EuNbO4 (C2/c): calculated and measured properties

Band gap. Experiment gives 4.73 eV (monoclinic fergusonite, powder, UV-vis diffuse reflectance). Calculations give 3.32 eV with HSE06 and 0.58 eV with r2SCAN.